DFT results

formula & symmetry & case & method & remark & result & lab value \\
\hline
RuGe2 & C2/m & - & r²SCAN & - & volume 16 Å³/atom & - \\
Hf4ON & P2_1/c & - & r²SCAN+rVV10 & - & energy of formation -1.7 eV/atom & - \\
V2CaO4 & Fddd & - & r²SCAN+U & - & free energy of adsorbed OH -0.62 eV; overpotential of oxygen evolution 1.56 V; free energy of the step from OH to O 0.20 eV & - \\
MnNbGe & P-62m & - & r²SCAN & - & elongation of the equilibrium shape 1; flatness of the equilibrium shape 1.04; mean surface energy of the equilibrium shape 1.899 J/m²; formation energy of a 5 nm particle -0.202 eV per atom; sphericity of the equilibrium shape 0.95 & - \\
Al2HfGe & I-4m2 & - & r²SCAN+rVV10 & - & volume 17 Å³/atom & - \\
Ru2ScLu(311) & Fm-3m & - & r²SCAN & - & work function 3.4 eV & - \\
Mg2K3F7 & I4/mmm & - & r²SCAN & - & net moment 0.0 μB/atom & - \\
Cd2TeSe & P-4m2 & germanium-for-tellurium substitution & the study of a defect (r²SCAN+rVV10, against HSE06's band edges) & - & defect's formation energy in mid-gap, under the growth that favours it 1.96 eV & - \\
KTaWO6 & Ima2 & - & r²SCAN & - & shear modulus 54 GPa; Young's modulus 135 GPa & - \\
HfCa2O4 & Pbca & elements: metals & r²SCAN & - & energy of the cheapest swap of two unlike atoms 1.45 eV & - \\
PbAu2Na3 & Fmm2 & - & r²SCAN & - & net moment 0.0 μB/atom & - \\
OsCa3LiO6 & R-3c & - & r²SCAN & - & largest atomic moment 1.31 μB; magnetisation 0.00 T; lead of parallel spins over the best other order -50 meV per magnetic atom & ordered moment 2.2 μB (for Os, neutron powder diffraction) \\
VCu3S4 & I-42m & - & r²SCAN & - & net moment 0.0 μB/atom & - \\
Sc2Ba2O5 & Pbam & - & r²SCAN & - & density-of-states mass of the electrons 1.14 mₑ; density-of-states mass of the holes 7.78 mₑ; electrons' least distance to the next band, among the states near their edge 0.04 eV; electron mass in the lightest direction 0.74 mₑ; electron mass in the heaviest direction 1.89 mₑ; distance from the electrons' edge to the other spin's 0.00 eV & - \\
In3Au2Ca3 & P-62m & - & r²SCAN & - & volume 25 Å³/atom & - \\
rhombohedral AlLaO3 & - & - & HSE06 & - & calculated least direct gap 5.37 eV & band gap 5.6 eV (single crystal, optical measurement) \\
Li2CdGeS4 & Pmn21 & - & r²SCAN+rVV10 & - & shear modulus 18 GPa; Young's modulus 47 GPa & - \\
Cu2InGaS4 & I-42m & - & the study of doping limits (r²SCAN+rVV10, against HSE06's band edges) & - & n-type doping limit below the conduction-band bottom 0.08 eV; p-type doping limit above the valence-band top -0.27 eV & - \\
Au2BaAs4(012) & Fddd & - & r²SCAN+rVV10 & - & surface energy 0.7 J/m2 & - \\
NbS3-HP & P21/m & - & r²SCAN+D4 & - & shear modulus 28 GPa; Young's modulus 69 GPa & - \\
Pt3Ta & Pmmn & - & r²SCAN & - & shear modulus 97 GPa; Young's modulus 261 GPa & - \\
BeAg2SiS4(230) & Pc & - & r²SCAN & perhaps lowered by a distortion & surface energy 0.3 J/m2 & - \\
Cr3Si4 & I4/mmm & Mg in dilute solid solution & r²SCAN & - & heat of solution of Mg 1.30 eV; heat of solution of Mg at saturation 1.44 eV; change of volume by one atom of Mg 4.7 Å³ & - \\
GaCu2Sc3 & P-3m1 & - & r²SCAN+rVV10 & - & calculated band gap 0.0 eV & - \\
CuNi3(112) & I4/mmm & - & RPBE & - & adsorption energy of H by RPBE -0.43 eV; adsorption energy of CH3 by RPBE 0.80 eV; adsorption energy of H less that of CH3 by RPBE -1.23 eV & - \\
RhTaP & Pnma & - & r²SCAN & - & volume 14 Å³/atom & - \\
Zr2Hf2O & C2/m & - & r²SCAN & - & density 9.84 g/cm³; energy above competing phases 28 meV/atom; cohesive energy 6.58 eV/atom; states at Fermi level 0.43 per eV per atom & - \\
RuTb2Ge2 & C2/m & - & r²SCAN & - & density 9.04 g/cm³; energy above competing phases 10 meV/atom; states at Fermi level 0.55 per eV per atom & - \\
Zr2CoGe2 & C2/m & (20-1) surface & RPBE & - & adsorption energy of CO by RPBE -1.44 eV & - \\
CuPt4RhFe2 & P4mm & - & r²SCAN & - & calculated band gap 0.0 eV & - \\
FeSbS & P2_1/c & - & HSE06 with spin-orbit coupling where it matters, at 300 K & - & density-of-states mass of the holes in HSE06 1.32 mₑ & - \\
Ta2Nb3Mo2 & R-3m & - & r²SCAN & 63% if the elements aren't told apart & share of the equilibrium shape on its main form of face 32 % & - \\